Calculated properties

Task: estimate the LDA result for cubic PbTiO3 (Pm-3m, no. 221).
Answer: volume 12 Å3/atom
In experiments on PbTiO3 (P4mm), the volume is 12.66 Å³/atom (90 K, diffraction).

Task: estimate the PBE+D3(BJ) result for Mo2S3Se (P-3m1).
Answer: calculated band gap 0.6 eV
Measurements on Mo2S3Se (alloy, P63/mmc) find an optical gap of 1.79 eV (1 layer, photoluminescence).

Q: What does PW91 give for Ni5AuSn2 (Amm2, no. 38)?
A: The calculated band gap is 0.0 eV.

Task: estimate the PW91 result for monoclinic HfO2 (P2_1/c, no. 14).
Answer: volume 12 Å3/atom
Measurements on it find a volume of 11.53 Å³/atom (diffraction).

Q: What does PBE give for NaInBr4 (R-3m)?
A: The conduction-band effective mass is 0.31 m0.

Task: estimate the PBE result for ZrAs (Fm-3m).
Answer: C44 34.46 GPa, ν_H 0.280, speed of sound (longitudinal, polycrystalline) 5.454 km/s, polycrystalline transverse sound velocity 3.014 km/s and elastic Debye temperature θ_D 365.6 K

Q: What does PET-OMat-S (machine-learned potential) give for Al4Sb3N (P-43m, no. 215)?
A: The volume is 24 Å3/atom.

Task: estimate the BLYP result for HfWTi2O8 (Cmmm, no. 65).
Answer: net magnetization 0.1 μB per atom

Q: What does PBE give for EuSe (Fm-3m, no. 225) (in the unit cell of EuS) (remark: doubtful)?
A: The average DOS within approximately ±0.2 eV of the Fermi level is 0.190 states/eV per atom and the DOS spin polarization near E_F is 71.96 %.

Task: estimate the PBE result for AgIn3 (P4/mmm, no. 123).
Answer: ΔE_f 0.0 eV/atom

Task: estimate the PET-MAD-S 1.6 (machine-learned potential) result for a 2D form of SnPtSe4 (biaxially strained in plane by -1%) (remark: without LO-TO splitting).
Answer: ω_max(Γ) 224 cm⁻¹

Task: estimate the r2SCAN result for Ba3Si2 (P4_32_12, no. 96) (remark: doubtful).
Answer: conduction-band effective mass 1.28 m0